Simulation summary

[rev-vdW-DF2] Al2B4N3P3 (P3m1): unit-cell edge length a = 3.010 Å, c-axis length = 18.30 Å, density ρ = 2.684 g cm⁻³, average nearest-neighbor distance ⟨dNN⟩ = 1.824 Å
[PBE+U] orthorhombic cesium potassium nickel oxide (CsK₂Ni₂O₄) (Cmcm, orthorhombic): largest local spin magnetic moment μ_spin = 1.040 Bohr magnetons
[PBE] trigonal HfNb₂CN₂ (P-3m1, trigonal): ρλ along the c-axis = 9.073 10⁻¹⁶ Ω m²
[PBE] monoclinic lithium tantalum oxide (LiTaO₃) (C2/c, monoclinic): shortest interatomic distance involving Ta = 1.928 Å
[r2SCAN] WMoN2 (P-3m1), +1% biaxial strain in the (11-20) plane: density of electronic states g(E) within roughly 0.4 eV on either side of the Fermi level = 0.453 states/eV per atom, E_strain = 4.482 meV/atom, mean in-plane stress σ∥ (positive = tensile) = 7.294 GPa
[PBE] cubic indium silver lithium sulfide (InAg₃Li₄S₄) (P-43m, cubic): atomic volume = 20 A^3/atom
[PBE+U] NaLiCrO3 (P1): unit-cell edge length a = 5.107 Å, cell parameter along the b axis = 5.166 Å, c-axis length = 5.416 Å
[MACE-MPA-0 (machine-learned potential)] spinel Co₃S₄, +2.25% biaxial strain in the (001) plane (remark: without LO-TO splitting): ω_max(Γ) = 347 cm-1 [expt.: Co3S4 (cubic thiospinel, Fd-3m): highest zone-centre phonon = 389 cm⁻¹ (film, Raman spectroscopy)]